Ho14Si4As13 (P-3m1) by r²SCAN -> volume 23.3 Å³ per atom
KBe2(BO3)F2 (R32, #155) by r²SCAN -> volume 11.6 Å³ per atom [lab value: volume 11.78 Å³/atom (diffraction)]
Sc2CuC2 (I4/mmm, #139) by r²SCAN -> volume 13.3 Å³ per atom
RhAl (Pm-3m, #221), no spin by r²SCAN -> volume 13.5 Å³ per atom
Bi4S3F6 (I-43d, #220) by r²SCAN -> volume 20.7 Å³ per atom
Ni2Pd4AgAu3 (C2/m, #12) by r²SCAN -> volume 15.2 Å³ per atom
SmNiGa4 (Cmcm, #63) by r²SCAN -> volume 17.2 Å³ per atom
Ca4PrTb3Al4Te16 (P1, #1) by r²SCAN+rVV10 -> volume 35.4 Å³ per atom